Calculated properties

Task: estimate the HSE06 result for a film with its surfaces parallel to the (11-20) planes of KBaBi (thickness t ≈ 12 Å).
Answer: electron affinity χ 2.3 eV

Task: estimate the PBEsol result for Pd substituting for Cu in Cu2CdGeTe4 (I-42m) (1 in 8).
Answer: substitution energy 0.1 eV

In the lab, CdGeAs2 (I-42d) shows a band gap of 0.54 eV (298 K).
Task: estimate the HSE06 result for chalcopyrite cadmium germanium diarsenide (I-42d) (remark: doubtful).
Answer: calculated widest DOS gap near the Fermi level E_F 0.431 eV and calculated highest occupied to lowest unoccupied eigenvalue gap 0.431 eV

Task: estimate the PBEsol result for Nb substituting for Si in Ni3Si (Pm-3m) (1 in 8).
Answer: unit-cell parameter a 3.483 Å, average distance from the dopant site to its 12 nearest neighbors 2.507 Å and volumetric strain based on volume per atom 1.930 %

Task: estimate the SCAN result for V4Co4SiGe3 (P-43m).
Answer: average electron effective mass 0.43 m_e

Task: estimate the r²SCAN result for a neutral oxygen interstitial defect (O(i)) in NaTi2Cl6 (P-31m) (periodic cell with 27 atoms) (remark: doubtful: two programs disagree under PBEsol).
Answer: max. atomic spin moment m_s 1.258 μB

Measurements on undoped YTaO4 (P2/c) find a band gap of 5.1 eV (powder, absorption edge and luminescence excitation).
Q: What does HSE06 give for sodium at the tantalum position (Na(Ta)) in M'-yttrium orthotantalate (x_Na = 12.5%)?
A: The calculated widest DOS gap near the Fermi level E_F is 2.566 eV, the calculated highest occupied to lowest unoccupied eigenvalue gap is 2.424 eV, the cell spin magnetic moment is 4 μB and the max. atomic spin moment m_s is 0.845 μB.

Q: What does HSE06 give for a neutral gold-on-selenium antisite defect (Au(Se)) in AuTeSe (P2/c) (24-atom host supercell, chemical potentials taken from the elemental phases) (remark: doubtful: it includes the strain energy of another functional's geometry)?
A: The ΔE_f is 0.9 eV.

Q: What does PBEsol give for gadolinium at the molybdenum position (Gd(Mo)) (12-fold site) in Mo3B2 (P4/mbm) (sublattice concentration 1/18)?
A: The unit-cell parameter a is 6.030 Å, the c lattice constant is 3.149 Å, the average distance from the dopant site to its 12 nearest neighbors is 2.690 Å and the volumetric strain based on volume per atom is 2.292 %.

Q: What does r²SCAN give for the Sc3Mo4(100) surface (I4/mmm) (7.9 Å thick film)?
A: The work function φ is 3.5 eV.

Q: What does r²SCAN+SOC give for Y2PTe (P63/mmc) (remark: doubtful: it includes the strain energy of another functional's geometry)?
A: The heat of formation is -1.8 eV/atom.

Task: estimate the vdW-DF2 result for Li2IrSi3 (P63/mmc).
Answer: electronic density of states near the Fermi level (within about 0.4 eV) 0.295 states/eV per atom

Task: estimate the vdW-DF3-opt2 result for the GaAl4N5(110) surface (I4/m) (9.1 Å thick film) (remark: doubtful: it includes the strain energy of another functional's geometry).
Answer: surface energy γ 2.3 J/m2

Task: estimate the HSE06 result for the W4Mo3(11-20) surface (R3m) (6.7 Å thick film).
Answer: electronic density of states near the Fermi level (within about 0.2 eV) 0.643 states/eV per atom

Q: What does HSEsol give for lead at the aluminum position (Pb(Al)) (site 1 of 3) in Ag4Al3 (I4mm) (sublattice concentration 1/15)?
A: The electronic density of states near the Fermi level (within about 0.4 eV) is 0.289 states/eV per atom.

Q: What does SevenNet-l3i5 (machine-learned potential) give for the RhGeO4(010) surface (Cmmm) (12.6 Å thick film)?
A: The surface energy γ is 1.1 J/m2.